Computed values

When KMnF3 (Pm-3m) is measured, the ordered moment is 5 μB (perovskite, for Mn). When cubic perovskite KMnF₃ (Pm3̄m) is calculated with AM05, the m_spin(Mn) is 4.10 Bohr magnetons.
Measurements on Li4GeS4 (Pnma) find a volume of 18.59 Å³/atom (diffraction). We ran PBEsol on Li₄GeS₄ (Pnma) and found that its volume is 18.3 Å3/atom.
In the lab, Bi2I4O13 (P212121) shows a volume of 15.62 Å³/atom (163 K, diffraction). When Bi₂I₄O₁₃ (P2₁2₁2₁) is calculated with PBEsol, the volume is 15.4 Å3/atom.
We ran BLYP on thiospinel ZnCr₂S₄ and found that its orientation-averaged shear modulus G is 40.6 GPa, its Young's modulus (isotropic average) is 104 GPa, its isotropic transverse contraction ratio is 0.274, its C11 is 121 GPa, its C12 is 53.9 GPa and its C13 is 53.9 GPa.